r2SCAN meta-GGA run on AsCdPPb (Cc, No. 9) finished: lattice parameter a = 8.650 angstrom, lattice parameter b = 8.654 angstrom, unit-cell edge length c = 7.448 angstrom, density = 6.202 g cm⁻³, nearest-neighbor distance averaged over all atoms = 2.608 angstrom, lattice parameter β (conventional cell) = 125.2 degrees
r2SCAN meta-GGA run on Nb5Si3 (Fmmm), Cr substituting for Si (9-fold site), 1 in 12 finished: lattice parameter a = 9.302 angstrom, lattice parameter b = 9.320 angstrom, unit-cell edge length c = 11.94 angstrom, average bond length at the dopant site (9 nearest neighbors) = 2.614 angstrom, ΔV/V (per-atom volumes) = 0.425 %
r2SCAN meta-GGA run on Ca₂PdSi₃Zn₄ (P4̄m2, No. 115), Ni_Zn (site 3 of 3), 1 out of 12 finished: lattice parameter a = 4.097 angstrom, unit-cell edge length c = 10.51 angstrom, average bond length at the dopant site (5 nearest neighbors) = 2.383 angstrom, ΔV/V (per-atom volumes) = -0.509 %
DFT (PBEsol) run on ClNU (P4/nmm, No. 129), O_N, 1 out of 8 finished: lattice parameter a = 3.826 angstrom, unit-cell edge length c = 6.938 angstrom, average bond length at the dopant site (4 nearest neighbors) = 2.276 angstrom, ΔV/V (per-atom volumes) = 0.150 %
r2SCAN meta-GGA run on As₂Se₃SiY₆ (C2/m, No. 12) finished: lattice parameter a = 17.93 angstrom, lattice parameter b = 4.099 angstrom, unit-cell edge length c = 8.242 angstrom
DFT (PBEsol) run on cubic FeGaMn₂ (remark: doubtful) finished: lattice parameter a = 5.670 angstrom, density = 8.578 g cm⁻³, nearest-neighbor distance averaged over all atoms = 2.455 angstrom, shortest interatomic distance d_min = 2.455 angstrom
DFT (PBEsol) run on FeHfNiSi₂ (I4̄m2, No. 119) finished: lattice parameter a = 3.698 angstrom, unit-cell edge length c = 9.618 angstrom, density = 8.815 g cm⁻³, nearest-neighbor distance averaged over all atoms = 2.356 angstrom, shortest interatomic distance d_min = 2.231 angstrom
DFT (PBEsol) run on AgBaMg, (001) surface slab, film thickness ~9 Å, plane indexed on the ordered lattice finished: lattice parameter a = 4.852 angstrom, lattice parameter b = 7.959 angstrom, nearest-neighbor distance averaged over all atoms = 2.972 angstrom, distance between the outermost atomic planes = 8.098 angstrom
r2SCAN meta-GGA run on Al₄Cu₂Ti (R3m, No. 160), Mo_Ti, 1 out of 4 finished: lattice parameter a = 2.814 angstrom, unit-cell edge length c = 45.01 angstrom, average bond length at the dopant site (12 nearest neighbors) = 2.798 angstrom, ΔV/V (per-atom volumes) = -0.603 %
r2SCAN meta-GGA run on Ge₁₁Si (Pm, No. 6), Al_Si, 1 out of 4 finished: lattice parameter a = 6.929 angstrom, lattice parameter b = 4.002 angstrom, unit-cell edge length c = 9.800 angstrom, average bond length at the dopant site (4 nearest neighbors) = 2.460 angstrom, ΔV/V (per-atom volumes) = 0.462 %
r2SCAN meta-GGA run on W3B2 (P4/mbm) finished: lattice parameter a = 6.031 angstrom, unit-cell edge length c = 3.155 angstrom
HSE06 hybrid DFT run on As₂O₈SrZr (C2/m, No. 12) finished: lattice parameter a = 8.585 angstrom, lattice parameter b = 5.608 angstrom, unit-cell edge length c = 7.631 angstrom, density = 4.129 g cm⁻³, nearest-neighbor distance averaged over all atoms = 1.782 angstrom, average nearest-neighbor distance around Sr (CN = 6) = 2.631 angstrom
r2SCAN meta-GGA run on V4Cr2Mn3 (P-3m1) finished: lattice parameter a = 4.033 angstrom, unit-cell edge length c = 7.490 angstrom
r2SCAN meta-GGA run on Zr6RhSn (Pm-3) finished: lattice parameter a = 5.523 angstrom
r2SCAN meta-GGA run on KThCuS3 (Cmcm) finished: lattice parameter a = 4.084 angstrom, lattice parameter b = 13.93 angstrom, unit-cell edge length c = 10.60 angstrom [measured: a = 4.076, b = 13.846, c = 10.528 Å (single crystal, single-crystal X-ray diffraction, on the paper's own axes)]
r2SCAN meta-GGA run on Fe₂NiPd₉ (P4/mmm, No. 123) finished: lattice parameter a = 3.853 angstrom, unit-cell edge length c = 11.56 angstrom
r2SCAN meta-GGA run on Ca₂Cu₂Sr (P4/mbm, No. 127) finished: lattice parameter a = 7.929 angstrom, unit-cell edge length c = 4.448 angstrom
DFT (PBEsol) run on TbTi2Ga4 (I4/mmm) finished: lattice parameter a = 6.675 angstrom, unit-cell edge length c = 5.378 angstrom [measured: a = 6.704, c = 5.478 Å (YbMo2Al4 type)]
r2SCAN meta-GGA run on MoTa₃W₄ (P4/mmm, No. 123) finished: lattice parameter a = 3.207 angstrom, unit-cell edge length c = 12.85 angstrom, density = 17.26 g cm⁻³, nearest-neighbor distance averaged over all atoms = 2.767 angstrom, shortest interatomic distance d_min = 2.746 angstrom
r2SCAN meta-GGA run on MoO₂ (Fm3̄m, No. 225), F_O, 1 out of 32 finished: lattice parameter a = 4.929 angstrom, average bond length at the dopant site (4 nearest neighbors) = 2.229 angstrom, ΔV/V (per-atom volumes) = 0.317 %
HSE06 hybrid DFT run on t-O₂Zr, Ru_Zr, 1 out of 16 finished: lattice parameter a = 3.593 angstrom, unit-cell edge length c = 5.258 angstrom, average bond length at the dopant site (4 nearest neighbors) = 1.949 angstrom, ΔV/V (per-atom volumes) = 1.383 %
r2SCAN meta-GGA run on ordered GaP₀.₆₂₅As₀.₃₇₅ (R3m, No. 160) finished: lattice parameter a = 3.911 angstrom, unit-cell edge length c = 76.67 angstrom
r2SCAN meta-GGA run on Ge₂HfNbNi (C2/m, No. 12), W_Hf, 1 out of 6 finished: lattice parameter a = 9.683 angstrom, lattice parameter b = 3.851 angstrom, unit-cell edge length c = 9.422 angstrom, average bond length at the dopant site (9 nearest neighbors) = 2.772 angstrom, ΔV/V (per-atom volumes) = -1.221 %
r2SCAN meta-GGA run on BaMgO₈S₂ (R3̄, No. 148), Se_S, 1 out of 8 finished: lattice parameter a = 4.920 angstrom, unit-cell edge length c = 22.06 angstrom, average bond length at the dopant site (4 nearest neighbors) = 1.642 angstrom, ΔV/V (per-atom volumes) = 1.128 %
DFT (PBEsol) run on InPdTb (P6̄2m, No. 189) finished: lattice parameter a = 7.604 angstrom, unit-cell edge length c = 3.816 angstrom, density = 9.912 g cm⁻³, nearest-neighbor distance averaged over all atoms = 2.852 angstrom, shortest interatomic distance d_min = 2.745 angstrom [measured: a = 7.647, c = 3.843 Å (Fe2P type)]
r2SCAN meta-GGA run on Pt5SnSb (P4/mmm) finished: lattice parameter a = 4.010 angstrom, unit-cell edge length c = 7.659 angstrom
r2SCAN meta-GGA run on YSc2In3Te6 (C2/m), Cd substituting for In (site 2 of 2), 1 in 9 finished: lattice parameter a = 7.441 angstrom, lattice parameter b = 12.85 angstrom, unit-cell edge length c = 8.308 angstrom, average bond length at the dopant site (6 nearest neighbors) = 3.320 angstrom, ΔV/V (per-atom volumes) = -0.694 %
r2SCAN meta-GGA run on AuCu₃ (P6₃/mmc, No. 194), Co_Cu, 1 out of 18 finished: lattice parameter a = 5.282 angstrom, unit-cell edge length c = 4.321 angstrom, average bond length at the dopant site (12 nearest neighbors) = 2.640 angstrom, ΔV/V (per-atom volumes) = 0.167 %
r2SCAN meta-GGA run on AgCdCuS₄Si (I4̄, No. 82) finished: lattice parameter a = 5.555 angstrom, unit-cell edge length c = 10.66 angstrom
r2SCAN meta-GGA run on Hg3Zn2Se5 (Cm) finished: lattice parameter a = 7.283 angstrom, lattice parameter b = 4.206 angstrom, unit-cell edge length c = 17.62 angstrom
r2SCAN meta-GGA run on Cs2PdI2Br4 (I4/mmm) finished: lattice parameter a = 8.567 angstrom, unit-cell edge length c = 9.028 angstrom [measured: a = 8.49, c = 9.085 Å (diffraction)]
r2SCAN meta-GGA run on FeHf₂Ir (P4/mmm, No. 123) finished: lattice parameter a = 4.549 angstrom, unit-cell edge length c = 3.230 angstrom